compound	space group	case	method	remark	volume [Å³/atom]	experiment
WSe3	P6/mmm	-	PBE	-	32.8	-
cubic LaAlO3	Pm-3m	+1% biaxial strain in the (001) plane	PET-OMat-S (machine-learned potential)	-	11.2	unstrained LaAlO3 (Pm-3m): volume 11.08 Å³/atom (diffraction)
rhombohedral boron subphosphide (B6P)	R-3m	at 1.5 GPa	PET-OMat-S (machine-learned potential)	-	8.7	-
orthorhombic Ag5F3I2	Immm	at 3 GPa	PBE+D3(BJ)	-	18.4	-
ilmenite zinc metastannate	-	+1% biaxial strain in the (0001) plane	PBEsol	-	11.6	-
tetragonal NaFeHf2O6	I-42m	-	PBEsol	not the ground state	12.0	-
orthorhombic GeS	Pnma	+1% uniaxial strain along [001]	LDA	-	18.9	unstrained GeS (Pnma): volume 20.48 Å³/atom (diffraction)
cubic MgAg6Cl8	Fm-3m	+0.8% biaxial strain in the (110) plane	PET-OMAD-S (machine-learned potential)	-	21.4	-
cubic PdFe	Pm-3m	-	EAM (force field)	not the ground state	13.1	-
KBi2	Fd-3m	+3.6% biaxial strain in the (001) plane	PET-MAD-S 1.6 (machine-learned potential)	-	37.1	-
trigonal GaAl7N8	P3m1	at 4.5 GPa	PBE	-	10.5	-
CdHg2Se3	P3m1	-	Stillinger-Weber (force field)	-	28.0	-